We ran SG4 on Ga$_{5}$AlN$_{6}$ (gallium aluminum nitride) in P3m1 (remark: doubtful: it includes the strain energy of another functional's geometry) and found that its formation energy per atom is -0.67 eV/atom.
We ran PBEsol on Na2GeMoN4 in I-4 (+1.6% uniaxial strain along [001]) and found that its calculated band gap is 1.70 eV.
When Pd$_{3}$Nb$_{3}$Ti$_{3}$ZrHf$_{2}$ in Cmm2 is calculated with HSE06, the density of states N(E) averaged over approximately E$_{F}$ ± 0.4 eV is 0.722 states/eV per atom and the E$_{mix}$ (ref. HfTiNbPd and ZrTiNbPd, both P4mm) is -0.002 meV/atom.
When SrAu$_{2}$CuGe (strontium gold copper germanide) in Imm2 (fixed SrAu$_{2}$AgGe cell) is calculated with rVV10, the density of states N(E) averaged over approximately E$_{F}$ ± 0.2 eV is 0.451 states/eV per atom.
We ran LDA on K$_{3}$WS$_{4}$ (potassium tungsten sulfide) in I$\bar{4}$3m and found that its formation energy per atom is -1.05 eV/atom.
We ran evGW0@PBEsol on NiAs-type BaO in P63/mmc and found that its calculated smallest valence-to-conduction band gap at the same k-point is 3.963 eV. When BaO (NaCl type, Fm-3m) is measured, the smallest direct gap is 3.98 eV (single crystal, 2 K, direct gap at X point).
When Rb₂AcBiS₄ in P2/m (at 6 GPa) is calculated with r2SCAN+SOC, the cell volume per atom is 27.6 Å^3/atom.
We ran r2SCAN+rVV10 on Sb$_{2}$Te$_{3}$ in P$\bar{3}$m1 and found that its cell volume per atom is 33.5 Å^3/atom. In experiments on Sb2Te3 (R-3m), the volume is 31.24 Å³/atom (diffraction).
We ran HSE12s on intermetallic Ni$_{5}$Al$_{3}$ in Cmmm (ε$_{biax}$ = +3% in the (010) plane) (remark: without LO-TO splitting) and found that its highest Γ-point phonon frequency is 377 1/cm.
When LiCaCoH$_{6}$ (lithium calcium cobalt hydride) in F$\bar{4}$3m (ε$_{biax}$ = -1% in the (110) plane) is calculated with r²SCAN, the ρ is 2.449 g cm⁻³, the avg. NN distance r$_{NN}$ is 1.709 Å, the shortest Ca–neighbor distance in the first coordination shell is 2.369 Å, the maximum first-shell bond length around calcium is 2.408 Å and the strain perpendicular to the (110) plane is 0.748 %.
We ran PBEsol on SnPbGe$_{2}$ (tin lead germanide) in Pmc2$_{1}$ and found that its density of states N(E) averaged over approximately E$_{F}$ ± 0.2 eV is 0.101 states/eV per atom, its G$_{Hill}$ is 24.87 GPa, its VRH Young's modulus is 63.43 GPa, its Voigt-Reuss-Hill Poisson ratio ν$_{VRH}$ is 0.275, its polycrystalline P-wave velocity is 3.506 km/s and its transverse elastic wave velocity in the polycrystal is 1.953 km/s.
When Rh2Co3 in I4/mmm is calculated with PBEsol, the cell volume per atom is 11.8 Å^3/atom.